Computed values

Crystal  Space group  System  Theory  Volume [Å³/atom]  measured
C6H10Cl4N4Pt  P-1  at 0.5 GPa  PET-OMat-S+D3(BJ) (machine-learned potential)  12  C6H10Cl4N4Pt (P-1) at ambient pressure: volume 12.77 Å³/atom (293 K, diffraction)
CoPtNi2Si4  I4mm  -2.4% biaxial strain in the (001) plane  r2SCAN  12  -